Simulation summary

* monoclinic Nb7TaAs2P6 (space group No. 8), neutral V_As defect (next to 6 Nb), 32-atom cell, from the pure elements: HSE06 (remark: doubtful: it includes the strain energy of another functional's geometry) formation energy 4.24 eV
* trigonal In2Ti6N (space group No. 164), neutral O_i defect, 27-atom cell, from the pure elements: HSE06 (remark: doubtful: it includes the strain energy of another functional's geometry) formation energy -3.56 eV
* rhombohedral GaS (gallium monosulfide) (space group No. 166), Te_Ga defect, 1 in 14: HSE06+D3(BJ) calculated widest gap near the Fermi level 0.722 eV, calculated gap between filled and empty levels 0.326 eV, net spin moment of the cell 1 μB, largest spin moment on one atom 0.362 μB [measured: GaS (3-layer polytype, R-3m): band gap = 2.55 eV (film, room-temperature photoluminescence)]
* rhombohedral Al4Ir2Mn (space group No. 166), (0001)-oriented surface, 6.7 Å film: PBEsol surface energy 1.83 J/m2
* rhombohedral Zn6HgS5Se2 (space group No. 160): r2SCAN lattice constant a 3.897 Å, lattice constant c 67.84 Å
* hexagonal Sn3Ni2RhLa3 (space group No. 189), (10-10)-oriented surface, 19.2 Å film: BEEF-vdW (remark: doubtful: it includes the strain energy of another functional's geometry) surface energy 1.11 J/m2
* tetragonal Ga3Au4La2Sb (space group No. 115), As_Sb defect, 1 in 4: HSE06 density of states within about 0.4 eV of the Fermi level 0.406 states/eV per atom
* Ti4W (space group P21/m), (001) surface, 13.8 Å film: PBEsol density of states within about 0.2 eV of the Fermi level 1.542 states/eV per atom